Formula; Space group; Case; Theory; Remark; Result; observed
C5Nb2Ta2W; #44; -; PET-OMat-S (machine-learned potential); -; atomic volume 11 Å^3/atom; -
ScInN2; C2/m; -2.25% biaxial strain in the (001) plane; DFT (r2SCAN); -; average electron effective mass 0.45 m_0; -
wolframite-type MgO4W; -; -0.8% biaxial strain in the (100) plane; DFT (r2SCAN); -; average electron effective mass 2.20 m_0; -
NNb; #186; -; SevenNet-0 (machine-learned potential); -; bulk modulus K 203 GPa; NNb (hexagonal epsilon-NNb, P63/mmc): bulk modulus = 373.3 GPa (ceramic, 300 K, ultrasonic interferometry)
rhombohedral GeI3Rb; #160; +3% biaxial strain in the (10-10) plane; vdW-DF-cx; doubtful: the k-mesh, or the interpolation on it, may be too coarse; computed band gap 0.7 eV; -
Zn5S4Se; Cm; -; MACE-MPA-0 (machine-learned potential); -; atomic volume 21 Å^3/atom; -
WMoS2Se2; P-6m2; -; DFT (LDA); -; computed band gap 0.6 eV; WMoS2Se2 (alloy, P63/mmc): optical gap = 1.74 eV (nanostructure, UV-Vis absorbance)
In2Ga3AlN6; P3m1; -; DFT (r2SCAN); -; "unit-cell parameter a 3.283 angstrom; c-axis length 16.15 angstrom; calculated density 6.054 g/cc; average nearest-neighbor distance 1.959 angstrom"; -
BaCd2V2O8; R-3; -; DFT (r2SCAN); -; largest on-site spin moment 0.000 μB; -
Al2MgO6Sn; #164; -1% biaxial strain in the (0001) plane; PBE+D3(BJ); -; "unit-cell parameter a 3.069 angstrom; c-axis length 13.73 angstrom; calculated density 4.345 g/cc; average nearest-neighbor distance 1.884 angstrom; shortest Mg–X distance (X in the first shell) 2.089 angstrom; maximum first-shell Mg–neighbour separation r_max 2.089 angstrom"; -
ZrI4; P-43m; +2% biaxial strain in the (001) plane, other dimensions held; mBJ; doubtful; average electron effective mass 2.42 m_0; -
CNTiW; #160; -; SevenNet-l3i5 (machine-learned potential); without LO-TO splitting; highest-frequency Γ mode without LO–TO splitting 656 cm⁻¹; -
AlBC2Na2; #187; at 2 GPa; DFT-PBEsol; -; atomic volume 12 Å^3/atom; -
O3SnZn; #155; -; rigid-ion Morse (force field); -; atomic volume 11 Å^3/atom; -
HfMoN2; Pnnm; -; DFT-PBEsol; -; "unit-cell parameter a 5.028 angstrom; unit-cell parameter b 5.736 angstrom; c-axis length 2.968 angstrom; calculated density 11.74 g/cc; average nearest-neighbor distance 2.216 angstrom; shortest N–X distance (X in the first shell) 2.215 angstrom"; -
SnTi2O6; C222; -; PBE0; -; computed band gap 5.8 eV; -